Formula & Space group & System & Theory & Remark & Result & experiment \\
\hline
CaSbAsO$_{6}$ & P312 & - & r²SCAN & - & calculated lowest direct band-gap energy E$_{dir}$ 4.139 eV & - \\
Ru$_{3}$Co$_{2}$Ag$_{5}$ & R$\bar{3}$m & - & PBEsol & - & heat of formation 0.79 eV/atom & - \\
TiV$_{3}$C$_{2}$N$_{2}$ & P$\bar{6}$m2 & - & PBEsol & - & crystal density 5.754 g/cm3; mean nearest-neighbour distance 2.087 Å; length of lattice vector a 2.830 Å; unit-cell parameter c 10.51 Å; ⟨d⟩ from the Ti site to its 6 NNs 2.127 Å & - \\
AgCd2InSe4 & I-42m & - & PBEsol & - & heat of formation -0.46 eV/atom & - \\
V2CoSn & Immm & on the lattice of V2CoGa & PBEsol & - & calculated band gap 0.00 eV & - \\
AuCrTe$_{2}$ & Cm & - & N12 & not the ground state & net spin moment 0.00 μB per atom & - \\
ordered Sc$_{0.75}$Al$_{0.25}$N & C2/m & - & r²SCAN & - & energy relative to the P2/m ordering -11.52 meV/atom & - \\
Nb$_{2}$CoTa$_{5}$ & Imm2 & - & HSE06 & - & calculated band gap 0.00 eV & - \\
Ga$_{2}$AlAs$_{2}$Bi & P3m1 & - & PBEsol & - & G$_{Hill}$ 26.80 GPa; E$_{VRH}$ 69.43 GPa; c$_{11}$ 91.62 GPa; c$_{12}$ 41.61 GPa; c$_{13}$ 31.72 GPa; c$_{33}$ 116.6 GPa & - \\
C15 NbCr2 & Fd-3m & at 1.5 GPa & mBEEF & - & cell volume per atom 13.3 A^3/atom & NbCr2 (Fd-3m) at ambient pressure: volume 14.13 Å³/atom (diffraction) \\
PbTe & P6$_{3}$/mmc & uniaxially strained by +1% along [0001] & SCAN & - & cell volume per atom 34.7 A^3/atom & unstrained PbTe (Fm-3m): volume 29.18 Å³/atom (diffraction) \\
Na2YSbTe4 & P2/m & - & LDA & - & harmonic average of the effective mass of holes over crystal directions 0.295 mₑ & - \\
Mn$_{2}$Au$_{3}$ & I4/mmm & +3% (001) biaxial strain & LDA & - & net spin moment 1.56 μB per atom & - \\
Hf4Mo & Fmmm & - & PET-OMAD-S (machine-learned potential) & - & heat of formation 0.10 eV/atom & - \\
TaSn2Pt2Se10 & C2/m & - & rev-vdW-DF2 & - & heat of formation -0.40 eV/atom & - \\
Cu$_{3}$AuS$_{2}$ & R32 & - & N12-SX & - & calculated lowest direct band-gap energy E$_{dir}$ 2.237 eV & - \\
C$_{10}$H$_{6}$Al$_{2}$F$_{4}$N$_{4}$ & C2/m & keeping the C$_{10}$H$_{6}$Ga$_{2}$F$_{4}$N$_{4}$ lattice & HSE06+D3 & - & mean nearest-neighbour distance 1.285 Å; ⟨d⟩ from the Al site to its 4 NNs 1.775 Å & - \\
Mg$_{2}$Hf$_{2}$Sc & I4/mmm & - & LDA & - & cell volume per atom 20.7 A^3/atom & - \\
Ca$_{3}$YNP$_{2}$ & Immm & - & PBEsol & - & G$_{Hill}$ 50.37 GPa; E$_{VRH}$ 122.8 GPa; Poisson's ratio from the Hill-averaged bulk and shear moduli 0.219; v$_{L}$ (polycrystal) 6.695 km/s; aggregate shear-wave velocity V$_{S}$ 4.018 km/s & - \\
In$_{2}$AlTeSe$_{2}$ & Cm & -3% (001) biaxial strain & PBEsol+D3(BJ) & - & calculated lowest direct band-gap energy E$_{dir}$ 1.291 eV & - \\
hexagonal La$_{2}$O$_{3}$ & P$\bar{3}$m1 & +1% (11$\bar{2}$0) biaxial strain & PBEsol & - & cell volume per atom 16.1 A^3/atom & unstrained La2O3 (Ia-3): volume 18.62 Å³/atom (diffraction) \\
ZrTiFe$_{2}$Ir$_{2}$In$_{2}$ & P$\bar{4}$m2 & - & PBEsol & - & near-Fermi-level density of states (DOS, window half-width ≈ 0.2 eV) 0.285 states/eV per atom & - \\
ZrTaCoSi$_{2}$ & I$\bar{4}$m2 & - & MS0 & doubtful: it includes the strain energy of another functional's geometry & heat of formation -0.37 eV/atom & - \\
CdPbHg$_{6}$Se$_{8}$ & Pm & - & GAM & - & lowest photon energy hν with α ≥ 10 μm⁻¹ 1.565 eV; reflectance R at λ = 589 nm 30.02 %; index of refraction at 589 nm 3.147; extinction coefficient at 589 nm 0.890; index of refraction at 193 nm 1.783; extinction coefficient at 193 nm 1.772 & - \\
ordered InBr$_{0.8}$I$_{0.2}$ & C2/m & under +3.6% shear between [001] and [010] & TASK & - & calculated lowest direct band-gap energy E$_{dir}$ 2.544 eV & - \\
CaHOBr & P6$_{3}$mc & - & PBEsol & - & B$_{0}$ 44 GPa & - \\
AgCu$_{4}$NiSn$_{2}$ & Pmm2 & uniaxially strained by -1% along [010] & MACE-MPA-0 (machine-learned potential) & - & strain energy 0.344 meV/atom; uniaxial stress σ (positive in tension) -0.752 GPa & - \\
Mg$_{2}$CdZnTe$_{4}$ & I$\bar{4}$2m & +1% (001) biaxial strain & PBEsol & - & m$_{e}$* 0.12 mₑ & - \\
Mg$_{6}$TiS$_{8}$ & Fm$\bar{3}$m & - & PBEsol & - & cell volume per atom 18.2 A^3/atom & - \\
Mn$_{3}$Al$_{3}$SiGe$_{2}$ & Aem2 & - & HSE06 & - & crystal density 6.279 g/cm3; mean nearest-neighbour distance 2.450 Å; length of lattice vector a 12.93 Å; lattice constant b 4.307 Å; unit-cell parameter c 7.964 Å & - \\
SrIrPdO$_{6}$ & P312 & - & HSE06 & - & net spin moment 0.33 μB per atom & - \\
Y3FeIn & Pm-3m & - & PET-OMat-S (machine-learned potential) & - & G$_{Hill}$ 16.32 GPa; E$_{VRH}$ 44.12 GPa; c$_{11}$ 83.63 GPa; c$_{12}$ 32.70 GPa; c$_{44}$ 12.02 GPa; Poisson's ratio from the Hill-averaged bulk and shear moduli 0.352 & - \\